1. Be2GaPTe2 (P3m1, No. 156): HSE06 calculated direct gap E_g^dir 2.02 eV
2. KNaO (P4/nmm): PBE calculated direct gap E_g^dir 2.24 eV
3. KAlO2 (I-42d): HSE06 calculated direct gap E_g^dir 5.75 eV, mass density 2.81 g/cm3
4. BaAu2SnSe4 (I222): HSE06 calculated direct gap E_g^dir 1.46 eV
5. NaFeO2 (Pna21): PBE0 calculated direct gap E_g^dir 5.46 eV, mass density 3.38 g/cm3; vs experimental value: density = 3.36 g/cm³ (β, orthorhombic, calculated from X-ray cell)
6. thallium gallium oxide (TlGaO2) (Ima2, No. 46): HSE06 calculated direct gap E_g^dir 3.39 eV
7. Rb3P7 (trirubidium heptaphosphide) (P4_1, No. 76): HSE06 calculated direct gap E_g^dir 2.96 eV, mass density 2.40 g/cm3, energy relative to competing phases 17 meV per atom
8. Cs2Au2BrCl5 (Cmmm, No. 65): HSE06 calculated direct gap E_g^dir 0.67 eV
9. TlMnCrO4 (P1): r²SCAN+rVV10 calculated direct gap E_g^dir 0.60 eV
10. Cu2MgHfTe4 (Cmm2): HSEsol calculated direct gap E_g^dir 0.28 eV, mass density 7.24 g/cm3, energy relative to competing phases 109 meV per atom
11. t-elemental selenium: PBE calculated direct gap E_g^dir 1.22 eV; vs experimental value: smallest direct gap = 1.95 eV (at an unstated temperature)
12. junitoite (CaZn2Si2O7·H2O): r²SCAN+rVV10 calculated direct gap E_g^dir 4.26 eV
13. cesium vanadium oxide (Cs2V2O5) (C2/m, No. 12): r2SCAN calculated direct gap E_g^dir 1.25 eV
14. TlCuAu2S2 (Cmce): HSE06 calculated direct gap E_g^dir 2.53 eV, mass density 7.02 g/cm3, energy relative to competing phases 18 meV per atom
15. rubidium lithium aluminum fluoride (Rb2LiAlF6) (Fm-3m, No. 225): HSE06 calculated direct gap E_g^dir 9.95 eV
16. AlOF (Cmcm): HSE06+D3 calculated direct gap E_g^dir 7.61 eV, mass density 3.26 g/cm3, energy relative to competing phases 95 meV per atom
17. scandium tungsten oxide (Sc6WO12) (R-3, No. 148): HSE06 calculated direct gap E_g^dir 4.83 eV
18. cesium cobalt manganese sulfide (CsCoMnS3) (C222_1, No. 20): r²SCAN+rVV10 calculated direct gap E_g^dir 0.77 eV
19. KNb2O3N (Pmm2): HSE06 calculated direct gap E_g^dir 0.96 eV
20. barium lead fluoride (BaPb2F6) (P321, No. 150): PBE0 calculated direct gap E_g^dir 5.76 eV, mass density 7.17 g/cm3
21. LiYF4 (lithium yttrium fluoride) (P3, No. 143): r²SCAN0 calculated direct gap E_g^dir 11.85 eV, mass density 4.34 g/cm3, energy relative to competing phases 59 meV per atom; vs experimental value: LiYF4 (scheelite, I41/a): band gap = 10.0 eV; LiYF4 (I41/a): density = 3.995 g/cm³ (single crystal)
22. rhodium tantalum oxide (RhTaO4) (I4_1md, No. 109): PBE calculated direct gap E_g^dir 0.98 eV
23. Pb2FeO3Cl (P2/m, No. 10): PBE+U calculated direct gap E_g^dir 1.32 eV
24. NH4PCl4 (P-1, No. 2): r²SCAN+D4 calculated direct gap E_g^dir 4.48 eV
25. Li2GeSe2S (Cmc2_1, No. 36): HSE06 calculated direct gap E_g^dir 2.95 eV
26. thallium silver lead telluride (TlAgPbTe2) (R-3m, No. 166): HSE06 calculated direct gap E_g^dir 1.12 eV
27. olivine-type Mn2SiS4: r2SCAN calculated direct gap E_g^dir 1.43 eV
28. cesium indium chloride (Cs3InCl6) (F-43m, No. 216): r2SCAN calculated direct gap E_g^dir 3.85 eV
29. KHSeO3 (potassium biselenite) (P-1, No. 2): r²SCAN+rVV10 calculated direct gap E_g^dir 4.95 eV
30. cesium indium bromide (CsInBr3) (Fm-3m, No. 225): HSE06 calculated direct gap E_g^dir 2.03 eV
31. TlCuBr4 (P4/m): HSE06 calculated direct gap E_g^dir 0.72 eV
32. cesium zirconium telluride (Cs2ZrTe3) (Cmcm, No. 63): HSEsol calculated direct gap E_g^dir 1.31 eV, mass density 4.66 g/cm3, energy relative to competing phases 11 meV per atom